First-principles data

Compound  Symmetry  System  Method  Remark  E_vac − E_CBM [eV]  experimental value
zinc-blende tin monocarbide (110)  F-43m, #216  H-terminated 7.2 Å slab  WC  -  2.38  -
GeSSe  P3m1, #156  two-dimensional crystal, 3-layer slab  r2SCAN+D3(BJ)  doubtful  5.66  -
ZnCdTe2 (110)  I-42d, #122  d_slab = 8.9 Å  GGA-PBEsol  -  3.64  -
chalcopyrite copper indium ditelluride (110)  -  d_slab = 8.9 Å  PBEsol+D3  -  3.82  -
thenardite-type silver(I) sulfate (001)  -  d_slab = 12.3 Å  LAK  -  4.79  -
InAlO3  R3c  (11-20) surface, 7.7 Å film  vdW-DF  -  4.79  -
AlSb  F-43m  (110) surface, 19.5 Å film  HSE  -  4.02  electron affinity 3.6 eV ((110) face, photoelectric threshold minus the band gap)
AgNO2 (silver(I) nitrite)  Imm2, #44  two-dimensional crystal, 1-layer slab  PBE0@PBE  -  4.42  -
MgZnSe2  -  slab model of the (11-20) surface, approximately 8 Å thick, {110} in cubic notation, with tellurium replacing the outermost selenium  HSE  -  3.21  -
PbSb2O6 (lead metaantimonate)  P-31m, #162  (11-20) surface, d_slab = 8.1 Å  GGA-PBE  -  4.95  -
AgSbBr4  P2/m, #10  two-dimensional crystal, 1-layer slab  LDA  -  4.91  -
B2NP  R3m  (11-20) surface, 7.3 Å film  GGA-PBE  -  4.81  -
WS2 (tungsten disulphide)  P63/mmc, #194  two-dimensional crystal, 4-layer slab  HSE06@PBE  -  3.75  WS2 (R3m): electron affinity 3.62 eV (film, 1 layer, inverse photoemission with UPS)
GeSiP2  Cm  sheet, 2 layers  PBE0@PBE  -  3.41  -
MgO (magnesia)  Fm-3m, #225  (110) surface, d_slab = 11.9 Å  HSEsol  -  2.02  MgO (Fm-3m): electron affinity 1 eV
MoSiC2 (11-20)  P63mc, #186  d_slab = 6.1 Å  LDA  -  5.00  -